Calculated properties

Compound & Space group & System & experimental value & Method & Remark & Result \\
\hline
CdHgBr4 & P-4m2 & - & - & PET-OMat-S+D3(BJ) (machine-learned potential) & - & cell volume per atom 33.1 Å3/atom \\
Li6NBi & P-6m2 & - & - & PBEsol & - & density of states N(E) averaged over approximately EF ± 0.2 eV 0.053 states/eV per atom \\
wurtzite GaAs & - & - & GaAs (F-43m): volume 22.59 Å³/atom (diffraction) & PBEsol & - & cell volume per atom 22.7 Å3/atom \\
MgMn5Ir2 & Amm2 & - & - & PBE & doubtful & cell volume per atom 13.3 Å3/atom \\
TlNaH2O2 & Pm & - & - & PBEsol & - & ρ 5.062 g/cm^3; mean nearest-neighbour distance 1.427 Å; a-axis lattice constant 4.637 Å; unit-cell edge length b 3.720 Å; c-axis length 5.354 Å; β angle of the conventional unit cell 111.8 ° \\
cubic Ti3Sb & - & -2.4% uniaxial strain along [001] & - & AM05 & - & density of states N(E) averaged over approximately EF ± 0.2 eV 1.660 states/eV per atom \\
GaAl2B2N5 & R3m & -2.4% uniaxial strain along [0001] & - & PBE & - & softest optical mode frequency at q = 0 (negative if unstable) 111.9 1/cm; average ε∞ 4.995; directionally averaged long-wavelength refractive index 2.235; birefringence Δn (ne − no) -0.068 \\
Te & P4/mmm & - & - & LDA (VWN) & - & density of states N(E) averaged over approximately EF ± 0.4 eV 0.581 states/eV per atom \\